First-principles data

According to PBE, HfPtSi2 in Pmma has a density of states N(E) averaged over approximately EF ± 0.2 eV of 0.505 states/eV per atom.
According to PBEsol, Nb2VCN2 in C2 (in the unit cell of TaNb2CN2) has a density of states N(E) averaged over approximately EF ± 0.2 eV of 0.578 states/eV per atom and a ⟨ρλ⟩ (orientational average) of 11.74 10⁻¹⁶ Ω m².
According to LDA, BaMnS3 in P63/mmc (remark: doubtful) has a density of states N(E) averaged over approximately EF ± 0.2 eV of 0.213 states/eV per atom and a spin polarisation near the Fermi level of -21.83 %.
At the r2SCAN+rVV10 level, NiSb2 in Pnnm (-0.8% equibiaxial strain in (010)) shows a density of states N(E) averaged over approximately EF ± 0.2 eV of 0.386 states/eV per atom.
At the PBEsol level, BiTaK2O6 in P4/mmm shows a density of states N(E) averaged over approximately EF ± 0.2 eV of 0.246 states/eV per atom, a Hill-averaged shear modulus GH of 98.90 GPa, a VRH Young's modulus of 236.7 GPa, a ν (Hill average) of 0.197, an isotropic aggregate VP of 6.166 km/s and a shear sound speed (polycrystalline) of 3.789 km/s.
According to rev-vdW-DF2, NbBiC2 in P6_3mc has a density of states N(E) averaged over approximately EF ± 0.2 eV of 0.182 states/eV per atom.
According to r2SCAN, MgInLi2 in Fm-3m (at p = 2 GPa) has a density of states N(E) averaged over approximately EF ± 0.2 eV of 0.264 states/eV per atom.
At the r2SCAN level, TaNbV2N4 in Pmm2 (+3% biaxial strain in the (001) plane) shows a density of states N(E) averaged over approximately EF ± 0.2 eV of 0.079 states/eV per atom.
According to MS2, a 2D slab of CuO has a density of states N(E) averaged over approximately EF ± 0.2 eV of 0.411 states/eV per atom.
At the PBE level, BaPt5 in P6/mmm (-1.5% biaxial strain in the (0001) plane) shows a density of states N(E) averaged over approximately EF ± 0.2 eV of 0.655 states/eV per atom, an E_strain of 6.360 meV atom⁻¹ and a half-trace of the in-plane stress tensor (compression negative) of -3.350 GPa.
According to LDA, a 2D slab of VSSe (+0.5% in-plane biaxial strain) has a density of states N(E) averaged over approximately EF ± 0.2 eV of 0.769 states/eV per atom and a maximum spin magnetic moment on a single atom of 0.000 Bohr magnetons.
At the LDA level, SbNbAs2F2 in P-6m2 shows a density of states N(E) averaged over approximately EF ± 0.2 eV of 0.308 states/eV per atom.
According to PBEsol, Au3Ag2Cu2Al2 in P3m1 (at 4.5 GPa) has a density of states N(E) averaged over approximately EF ± 0.2 eV of 0.275 states/eV per atom.
At the LDA level, ordered Sn0.4Si0.6 in Imm2 (+1% (100) biaxial strain, out-of-plane dimension fixed) shows a density of states N(E) averaged over approximately EF ± 0.2 eV of 0.051 states/eV per atom, an E_strain of 2.719 meV atom⁻¹ and a half-trace of the in-plane stress tensor (compression negative) of 1.617 GPa.
According to RPBE, a 2D slab of WNbS2Se2 (+0.75% in-plane biaxial strain) has a density of states N(E) averaged over approximately EF ± 0.2 eV of 0.500 states/eV per atom.
According to rSCAN, CuCa2O3 in Immm has a density of states N(E) averaged over approximately EF ± 0.2 eV of 0.112 states/eV per atom.
At the SCAN level, Mo in Im-3m (+2.4% uniaxial strain along [111]) shows a density of states N(E) averaged over approximately EF ± 0.2 eV of 0.556 states/eV per atom, an average Fermi velocity of 8.490 10⁵ m/s, an E_strain of 0.047 meV atom⁻¹ and a uniaxial stress (tension positive) of 5.977 GPa.
According to PBEsol, NiPt2Os in P4/mmm has a density of states N(E) averaged over approximately EF ± 0.2 eV of 1.278 states/eV per atom, a Hill-averaged shear modulus GH of 134.9 GPa, a VRH Young's modulus of 353.4 GPa, an elastic stiffness c11 of 432.6 GPa, an elastic stiffness c12 of 257.9 GPa and an elastic stiffness c13 of 235.6 GPa.
At the LAK level, Fe4C2AsCl in P-6m2 shows a density of states N(E) averaged over approximately EF ± 0.2 eV of 0.514 states/eV per atom, a spin polarisation near the Fermi level of -17.95 % and a maximum spin magnetic moment on a single atom of 2.691 Bohr magnetons.
At the r2SCAN level, Ni6In2BiSb in Pmm2 (+1% biaxial strain in the (100) plane, other dimensions held) shows a density of states N(E) averaged over approximately EF ± 0.2 eV of 0.568 states/eV per atom, an E_strain of 2.601 meV atom⁻¹ and a half-trace of the in-plane stress tensor (compression negative) of 2.598 GPa.
According to rSCAN, ZnPtTaHf in P4mm has a density of states N(E) averaged over approximately EF ± 0.2 eV of 0.817 states/eV per atom and an average Fermi velocity of 4.088 10⁵ m/s.
At the PBEsol level, ZrMo3N4 in P-3m1 (at 9 GPa) shows a density of states N(E) averaged over approximately EF ± 0.2 eV of 0.365 states/eV per atom.
At the RPBE level, TaNb2N3 in P-6m2 shows a density of states N(E) averaged over approximately EF ± 0.2 eV of 0.092 states/eV per atom.
At the PW91 level, IrCoNiAl in F-43m shows a density of states N(E) averaged over approximately EF ± 0.2 eV of 0.768 states/eV per atom, an average Fermi velocity of 2.543 10⁵ m/s, a spin polarisation near the Fermi level of -58.03 % and a maximum spin magnetic moment on a single atom of 1.301 Bohr magnetons.
At the PBEsol level, gamma′-AlNi3 in Pm-3m (at p = 16 GPa) shows a density of states N(E) averaged over approximately EF ± 0.2 eV of 0.888 states/eV per atom, an average Fermi velocity of 2.433 10⁵ m/s, a spin polarisation near the Fermi level of -30.90 %, a maximum spin magnetic moment on a single atom of 0.214 Bohr magnetons, a direction-averaged ωp of 4.596 eV and a ⟨ρλ⟩ (orientational average) of 8.511 10⁻¹⁶ Ω m². In experiments on AlNi3 (cubic Cu3Au type (L1_2), Pm-3m) at ambient pressure, the ordered moment is 0.075 μB (for Ni, magnetisation).
According to PBEsol, In2BSb3 in Imm2 (+2.4% uniaxial strain parallel to [001]) has a density of states N(E) averaged over approximately EF ± 0.2 eV of 0.088 states/eV per atom, an E_strain of 3.032 meV atom⁻¹ and a uniaxial stress (tension positive) of 1.453 GPa.
At the PBE+D4 level, GaAuSSe in Cm (-1% equibiaxial strain in (001)) (remark: doubtful) shows a density of states N(E) averaged over approximately EF ± 0.2 eV of 0.135 states/eV per atom.
At the AM05 level, a 2D slab of SnHfSe2Te2 shows a density of states N(E) averaged over approximately EF ± 0.2 eV of 0.260 states/eV per atom.
At the r2SCAN level, Mo3WNb in Fmm2 (+1% equibiaxial strain in (001)) shows a density of states N(E) averaged over approximately EF ± 0.2 eV of 0.471 states/eV per atom.
According to PBEsol, Hg2Pt in P4/mmm (-3% uniaxial strain parallel to [110]) has a density of states N(E) averaged over approximately EF ± 0.2 eV of 0.330 states/eV per atom, an E_strain of 1.801 meV atom⁻¹ and a uniaxial stress (tension positive) of -0.981 GPa.
According to PBE, MoNbO4 in Cmmm (at p = 2 GPa) has a density of states N(E) averaged over approximately EF ± 0.2 eV of 0.561 states/eV per atom.
According to RPBE+U, Mn2PCl in P3m1 (FM state) has a density of states N(E) averaged over approximately EF ± 0.2 eV of 0.432 states/eV per atom, an average Fermi velocity of 3.044 10⁵ m/s, a spin polarisation near the Fermi level of -60.36 % and a maximum spin magnetic moment on a single atom of 4.280 Bohr magnetons.